Within PBE+D3(BJ), a 2D slab of Mo₂S₃Se [No. 12] (thickness 1 layer) is found to have a ⟨d_NN⟩ of 2.421 Å, a geometric thickness (center to center of the outermost atoms) of 3.292 Å, a cell length a of 3.184 Å and a b of 5.509 Å.

AuPd [No. 166] was studied in DFT-PBE, where its cell length a equals 2.872 Å, its cell parameter along the c axis equals 13.94 Å, its theoretical density equals 15.18 g/cc, its ⟨d_NN⟩ equals 2.854 Å and its smallest interatomic separation equals 2.854 Å.

Within PBE+D3(BJ), CuSr₂O₂I₂ [No. 139] is found to have an average volume per atom of 22.6 Å³ per atom.

The (11-20) surface of CoCu [P-6m2] (7.4 Å film) was studied in DFT-PBEsol, where its ⟨d_NN⟩ equals 2.363 Å, its slab thickness between the outermost nuclei equals 6.148 Å and its smallest interatomic separation equals 2.302 Å.

Within PBE+D3(BJ), a 2D slab of niobium dioxide [No. 194] (3-layer slab) is found to have a cleavage energy of 0.50 J/m².

Within MS2, Zr2TiN3 [P-3m1] is found to have an electronic DOS in a window of about ±0.4 eV centered on the Fermi energy of 0.350 states/eV per atom.

Zn replacing Ga in Al₂GaInN₄ [No. 156] (substituted fraction x = 1/4) was studied in DFT-PBE (remark: doubtful), where its net spin magnetic moment per cell equals 0.000 Bohr magnetons and its max. atomic spin moment m_s equals 0.000 Bohr magnetons.

A sheet of MoWS4 [Cm] (1 layer) was studied in SCAN, where its ionization potential (IP) equals 6.02 eV.

Ta₂HfSi₆ [No. 21] was studied in PET-MAD-S 1.6 (machine-learned potential), where its average volume per atom equals 14.8 Å³ per atom.

a wurtzite gallium antimonide(101̄0) slab [No. 186] (film thickness 14.9 Å) was studied in DFT-PBEsol, where its computed VBM–CBM gap equals 0.37 eV. In experiments on GaSb (P63mc), the band gap is 0.84 eV (nanostructure, monochromated valence EELS onset).

Ge substituting for P in B2NP [P3m1] (1 in 9) was studied in DFT-PBEsol, where its cell length a equals 2.869 Å, its cell parameter along the c axis equals 4.897 Å, its average distance from the impurity site to the 4 nearest atoms equals 1.963 Å and its relative variation of the volume per atom equals 0.427 %.

Within PBE+D3(BJ), In replacing Hg in ZnHgSeTe [No. 160] (substituted fraction x = 1/7) (remark: doubtful: it includes the strain energy of another functional's geometry) is found to have a substitutional energy of 0.00 eV.

Within PET-OMat-S+D3(BJ) (machine-learned potential), Ti₂N₂ClBr [No. 160] is found to have a bulk elastic modulus of 53 GPa.

a half-Heusler zirconium nickel tin(1 1 0) slab [No. 216] (film thickness 4.3 Å) was studied in DFT-PBEsol, where its γ_surf equals 1.89 J/m².

Cd₂SeTe [No. 156] was studied in DFT-r2SCAN (remark: doubtful: it includes the strain energy of another functional's geometry), where its ΔH_f equals -0.63 eV/atom.

A neutral interstitial O atom in 6H-silicon carbide [No. 186] (supercell size: 48 atoms, chemical potential limit: Si-rich) was studied in DFT-r2SCAN (remark: doubtful: it includes the strain energy of another functional's geometry), where its formation energy equals 1.10 eV.

Within GFN1-xTB (tight binding), N replacing C in Si₇C [No. 2] (substituted fraction x = 1/4) is found to have an electronic DOS in a window of about ±0.4 eV centered on the Fermi energy of 0.182 states/eV per atom.

A sheet of HfPtSe4 [C2/m] (1 layer) was studied in HSE06@PBE, where its computed VBM–CBM gap equals 1.21 eV.

titanium dioxide(B) was studied in DFT-PBEsol, where its computed min. direct gap equals 2.990 eV. Measurements on TiO2 (anatase, I41/amd) find a smallest direct gap of 3.98 eV (experiment quoted from earlier work).

HgPt₂Fe [No. 123] was studied in SevenNet-0 (machine-learned potential) (remark: without LO-TO splitting), where its highest optical phonon frequency at Γ equals 208 cm⁻¹.

A (010) film of Cu2Al3 (about 9 Å thick ({331} on the underlying cubic axes), with Sn for the outermost Al) was studied in DFT-PBE, where its electronic DOS in a window of about ±0.2 eV centered on the Fermi energy equals 0.362 states/eV per atom.

Ir substituting for Pt in Pt2B [P63/mmc] (25% Ir) was studied in DFT-PBEsol, where its electronic DOS in a window of about ±0.4 eV centered on the Fermi energy equals 0.478 states/eV per atom.

an α-quartz germanium dioxide(0001) slab [No. 154] (film thickness 9.6 Å) was studied in DFT-r2SCAN, where its computed VBM–CBM gap equals 4.03 eV. As measured, bulk GeO2 (hexagonal, quartz type, P3121) has a band gap of 6.6 eV.

Within PBE+D3(BJ), an In₅P₂As₃(112̄0) slab [No. 160] (film thickness 4.3 Å) is found to have a computed min. direct gap of 1.923 eV. When In5P2As3 (alloy, F-43m) is measured, the band gap is 0.79 eV (film, 77 K, photoluminescence).